First-principles data

Calculations on YInN2 [P-4m2] with PBE0@PBE yield a calculated E_gap of 2.16 eV.
With HSE, we obtain for InBAsP [Pmm2] a calculated E_gap of 0.00 eV.
Calculations on CdHg3STe3 [Pmm2] (+2.25% uniaxial strain along [100]) with GGA-PBE yield a calculated E_gap of 0.00 eV.
Calculations on MgGeO3 [P4mm] with PBE0@PBE yield a calculated E_gap of 3.81 eV. Measurements on MgGeO3 (Pbca) find an optical gap of 5.68 eV (polycrystal, 295 K, diffuse reflectance).
Calculations on Ti2Si3C5 [R3m] (on the lattice of Nb2Si3C5) with SCAN yield a calculated E_gap of 1.05 eV.
With LAK, we obtain for In2GaAlO6 [Cm] (+2% biaxial strain in the (001) plane, other dimensions held) a calculated E_gap of 2.13 eV.
Calculations on K2CO3 [P63/mmc] with GGA-PBEsol yield a calculated E_gap of 3.24 eV.
With GGA-PBE, we obtain for PdNiSn8 [C222] a calculated E_gap of 0.00 eV.
With GGA-PBE, we obtain for MgCdSn2O6 [R3] (+2% biaxial strain in the (0001) plane) a calculated E_gap of 1.36 eV.
Calculations on Sn4S7Se [Pm] (+3% uniaxial strain along [100]) with r2SCAN+rVV10 yield a calculated E_gap of 0.91 eV.
Calculations on MgAuP [Pnma] with HSE yield a calculated E_gap of 0.00 eV.
Calculations on CdIn2Se2Te2 [C2] (+3% uniaxial strain along [100], other dimensions held) with mBJ yield a calculated E_gap of 1.58 eV.